compound, space group, case, method, remark, result, measured
KBi, P2_1/c, -, DFT-HSE06, -, calculated least direct gap 0.88 eV, -
Os3As2P4, Pnnm, -, DFT-r2SCAN, -, energy of formation -0.49 eV per atom, -
antiperovskite Co3InN, -, -, r2SCAN+rVV10, -, largest atomic moment 1.08 μB; magnetisation 0.69 T; size of the spin polarisation at Fermi level 50 %; lead of parallel spins over the best other order 83 meV per magnetic atom, -
MoF3, R32, -, r2SCAN+U, -, volume 14.7 Å³ per atom, MoF3 (Pm-3m): volume = 14.81 Å³/atom (diffraction)
InGaSiS4, I222, -, DFT-r2SCAN, -, energy of formation -0.72 eV per atom, -
CuNbS3, Pnma, -, DFT-HSE06, -, calculated band gap 0.98 eV, -
MnCrF6, C2/c, -, r2SCAN+U, the magnetic order is undecided, largest atomic moment 3.30 μB; magnetisation 0.00 T; lead of parallel spins over the best other order -4 meV per magnetic atom, -
TaI3Br, P-1, -, DFT-HSE06, -, calculated least direct gap 1.67 eV; calculated band gap with spin-orbit coupling 1.46 eV, -
TaW2Mo3P2, C2, spin-unpolarized, DFT-r2SCAN, -, density 12.65 g/cm³; cohesive energy 6.32 eV/atom; states at Fermi level 0.575 per eV per atom, -
LiScCuGa, F-43m, -, DFT-r2SCAN, -, calculated band gap 0.06 eV, -
NaSr2IO6, P2_1/c, -, DFT-r2SCAN, -, calculated band gap 3.66 eV, -
Ni2SiP3, Pm, -, DFT (LDA), -, calculated band gap 0.00 eV, -